DFT results

DFT-r2SCAN run on Pd5AlGe [P4/mmm], fixed Pd5SnGe cell finished: resistivity from phonons at 300 K (in the basal plane) = 14.64 μΩ cm, resistivity from phonons at 300 K (along c) = 12.29 μΩ cm, electron-phonon coupling constant λ = 0.305, electrons' mean free path at 300 K = 11.82 nm
PBEsol+D3(BJ) run on RbNa2BN2 [I4/mmm] finished: theoretical smallest direct gap = 2.709 eV
r2SCAN+SOC run on MgScNi [Cmcm] finished: theoretical band gap = 0.0 eV
optPBE-vdW run on Ca3SiO [Imma], +2% biaxial strain in the (001) plane finished: volume = 22 Å³/atom; vs experiment: unstrained Ca3SiO (Pnma): volume 20.98 Å³/atom (diffraction)
DFT-PBEsol run on SrTiIrGa [F-43m] finished: lowest optical phonon at the zone centre (negative if imaginary) = 119.2 cm⁻¹, birefringence (extraordinary less ordinary index) = 0.000
DFT-PBEsol run on Cd4SnS5 [I4/mmm], under an applied pressure of 0.5 GPa finished: density of states within about 0.2 eV of the Fermi level = 0.129 states/eV per atom
TM run on VTe4 [C2/c] finished: net magnetic moment = 0.2 μB/atom
DFT-HSE06 run on Ca3AlO [Pm-3m], -0.5% uniaxial strain along [110] finished: density of states within about 0.2 eV of the Fermi level = 0.509 states/eV per atom
DFT-HSE06 run on Zn5AuCu2 [I4/mmm], fixed Pd5AuCu2 cell finished: theoretical band gap = 0.0 eV
DFT-r2SCAN run on AlGa3N4 [P-43m] finished: highest zone-centre vibration of the computed cell = 711.6 cm⁻¹, energy of mixing from AlN and GaN in the F-43m structure = 1.003 meV/atom
DFT-r2SCAN run on Na2LiRhCl6 [R3] finished: lattice constant a = 6.438 Å, lattice constant c = 19.75 Å, density = 2.589 g/cm³, mean distance to the nearest neighbour = 2.458 Å, shortest distance from Cl to its first shell of neighbours = 2.366 Å, longest distance from Cl to its first shell of neighbours = 2.826 Å
DFT-PBEsol run on Pb2Ag2SeTeF2 [P4mm] (remark: doubtful) finished: hole mass (harmonic mean over directions) = 0.324 m_e
PET-MAD-S 1.6 (machine-learned potential) run on BeZn3TeS3 [R3m] finished: bulk modulus = 70 GPa
rVV10 run on GeBi4Te7 [P-3m1], -2.4% uniaxial deformation along [11-20] (remark: without LO-TO splitting) finished: highest zone-center phonon frequency = 141 cm-1
DFT-r2SCAN run on Zr3GeO8 [I-42m], (110) biaxial strain, ε = -2% finished: volume = 11 Å³/atom; vs experiment: unstrained Zr3GeO8 (I-42m): volume 10.91 Å³/atom (diffraction)
DFT-PBEsol run on HfZr3N [Pm-3m] finished: volume = 18 Å³/atom